Calculations on CsH$_4$BO$_4$ (space group I-4) with GGA-PBE yield a computed least direct gap of 4.66 eV.

Calculations on the lithium strontium europium fluoride Li$_2$SrEuF$_6$ (space group R32) with r²SCAN yield a density of 5.35 g/cm³, an energy above competing phases of 32 meV/atom and a cohesive energy of 4.98 eV/atom.

Calculations on the technetium phosphide TcP$_4$ (space group P-1) with r²SCAN yield a density of 4.62 g/cm³, an energy above competing phases of 7 meV/atom and a cohesive energy of 4.45 eV/atom. In the lab, TcP4 (r (orthorhombic), Pbca) shows a density of 4.75 g/cm³ (298 K, X-ray density).

Calculations on Mg$_3$Pd$_4$Pt$_2$Cu$_3$ intermetallic (space group P-4m2) with r²SCAN yield an energy of formation of -0.50 eV per atom.

With r2SCAN+rVV10, we obtain for the potassium indium iodide KInI$_2$ (space group R-3m) an energy of formation of -1.06 eV per atom.

Calculations on the potassium samarium sulfide KSmS$_2$ (space group R-3m) with r2SCAN+rVV10 yield a volume of 26.7 Å³ per atom. In the lab, it shows a volume of 26.78 Å³/atom (293 K, diffraction).

Calculations on the cesium gold oxide CsAuO$_2$ (space group Cmcm) (start: r²SCAN) with GW (G0W0@r2SCAN) yield a computed band gap of 4.04 eV.

Calculations on BaSmIr (space group Pbcm) with r²SCAN yield a volume of 30.9 Å³ per atom.

With GGA-PBE, we obtain for Hf$_6$CoGa$_2$ intermetallic (space group P-62m) an energy of formation of -0.38 eV per atom.

Calculations on the cesium fluoride CsF$_3$ (space group Pnnm) with HSE yield a computed least direct gap of 4.27 eV.

With HSE, we obtain for the sodium silver selenide NaAg$_3$Se$_2$ (space group C2/m) a computed band gap of 0.51 eV.

Calculations on SmNi4In (space group F-43m) with r²SCAN yield a volume of 14.5 Å³ per atom.

Calculations on FrAs$_4$O$_6$Cl (space group P6/mmm) with r2SCAN+rVV10 yield a computed least direct gap of 4.04 eV.

Calculations on the rubidium copper zinc telluride RbCuZnTe$_2$ (space group I-4m2) with HSEsol yield a net moment of 0.00 μB per atom.

Calculations on Cr3Ir4O14 (space group P42/mnm) with r2SCAN+U (remark: the magnetic order is undecided) yield a largest atomic moment of 2.27 μB, a magnetisation of 0.10 T, a size of the spin polarisation at Fermi level of 26 % and a lead of parallel spins over the best other order of -46 meV per magnetic atom.

Calculations on the thallium tantalum oxide TlTaO$_3$ (space group Fd-3m) with HSE yield a net moment of 0.00 μB per atom.